Computed values

Formula & Symmetry & Case & Theory & Remark & Result & measured \\
\hline
hafnia & P4$_2$/nmc & +1.6% strain along the [110] axis, no transverse cell relaxation & r2SCAN & - & theoretical smallest direct gap 5.256 eV & unstrained HfO2 (monoclinic, P21/c): smallest direct gap = 5.61 eV (powder, 300 K, diffuse reflectance) \\
dicobalt nitride & P$\bar{3}$1m & - & PBEsol & - & volume 9 Å³/atom & Co2N (Pnnm): volume = 9.52 Å³/atom (diffraction) \\
Cu$_4$Ag$_2$Al$_9$ & C2/m & uniaxial [010] strain of +0.75% & CHGNet 0.3.0 (machine-learned potential) & - & energy relative to the unstrained cell 0.163 meV/atom; uniaxial stress, positive in tension 0.437 GPa & - \\
Mo$_2$Ir$_3$Co$_3$ & Pm & uniaxial [100] strain of +1.5% & r2SCAN & - & density of states within about 0.2 eV of the Fermi level 0.465 states/eV per atom; spin polarisation near the Fermi level 15.60 %; largest spin moment on one atom 1.451 μB; energy relative to the unstrained cell 3.206 meV/atom; uniaxial stress, positive in tension 5.303 GPa & - \\
Ti$_2$Pt$_2$InSb & I$\bar{4}$2d & +2.4% (001) biaxial strain & B1WC & - & theoretical band gap 1.4 eV & - \\
HfZrTiSiSe$_8$ & I$\bar{4}$ & - & HSE06 & doubtful & theoretical smallest direct gap 0.747 eV & - \\
MnFe$_{14}$Si & Cmmm & uniaxial [100] strain of +0.75% & PBEsol & - & net magnetic moment 1.8 μB/atom & - \\
ordered CdSe$_{0.375}$Te$_{0.625}$ & P3m1 & - & r2SCAN & - & volume 33 Å³/atom & - \\
In$_7$GaAs$_4$Bi$_4$ & Pm & +1% strain along the [010] axis, no transverse cell relaxation & r2SCAN & - & energy relative to the unstrained cell 0.726 meV/atom; uniaxial stress, positive in tension 0.737 GPa & - \\
scheelite lutetium orthovanadate & - & -0.8% (001) biaxial strain & PET-OMAD-S+D3(BJ) (machine-learned potential) & - & energy relative to the unstrained cell 1.351 meV/atom; mean in-plane stress, positive in tension -2.597 GPa & - \\
RuNiCu & Imm2 & at 5 GPa & LDA & - & density of states within about 0.2 eV of the Fermi level 1.394 states/eV per atom; mean Fermi velocity 2.179 10⁵ m/s & - \\
RbInBiH & P3m1 & - & r2SCAN & - & theoretical band gap 0.3 eV & - \\
Mg2TiO4 & Imma & - & GW (G₀W₀@PBEsol) & - & theoretical band gap 6.5 eV & - \\
MgRh$_4$Al$_3$ & Cmmm & +1.5% (001) biaxial strain & HSE06 & - & theoretical band gap 0.0 eV & - \\
HfTa$_3$Cr$_4$ & P4/mmm & - & r2SCAN & doubtful: the reference from which the result counts may be unsound & formation energy 0.2 eV/atom & - \\
Al5PSb4 & R3m & - & HSE06 & - & lattice constant a 4.264 Å; lattice constant c 52.33 Å; density 3.948 g/cm³; mean distance to the nearest neighbour 2.574 Å; shortest distance from Al to its first shell of neighbours 2.375 Å; longest distance from Al to its first shell of neighbours 2.666 Å & - \\